## Ag5Al2 (C2/c)
DFT (r2SCAN) results
bulk modulus: 108 GPa

## Rh3Cu2Sb (P-3m1)
DFT (r2SCAN) results
bulk modulus: 201 GPa

## K2WO4 (C2/m)
DFT (r2SCAN) results
bulk modulus: 33 GPa

## Ba3DyRuIrO9 (P63mc)
DFT (r2SCAN) results
bulk modulus: 129 GPa

## monoclinic GaAlO3
DFT (r2SCAN) results
bulk modulus: 194 GPa

## CsScW2O8 (P-3m1)
r²SCAN+rVV10 results
bulk modulus: 34 GPa

## wurtzite CdTe (P63mc)
r²SCAN+rVV10 results
bulk modulus: 42 GPa
measured: CdTe (zincblende, F-43m): bulk modulus = 42 GPa

## LiY4Al3 (I4/mmm)
DFT (r2SCAN) results
bulk modulus: 58 GPa

## MnFeB (C2/m)
DFT (r2SCAN) results
bulk modulus: 181 GPa

## NdCuTe2 (P2_1/c)
DFT (r2SCAN) results
bulk modulus: 53 GPa

## Mn2VO5 (Pnma)
DFT (r2SCAN) results
bulk modulus: 121 GPa

## Ni2IO6 (C2)
r²SCAN+U results
bulk modulus: 145 GPa

## triclinic CaSi2O5
DFT (r2SCAN) results
bulk modulus: 136 GPa
measured: CaSi2O5 (C2/c): bulk modulus = 178.2 GPa (single crystal, single-crystal X-ray diffraction to 5.9 GPa)

## LaEr2Si4 (Immm)
DFT (r2SCAN) results
bulk modulus: 96 GPa

## Li2MgCdP2 (I-42d)
DFT (r2SCAN) results
bulk modulus: 58 GPa

## HgZn3O4 (Pmn2_1)
DFT (r2SCAN) results
bulk modulus: 134 GPa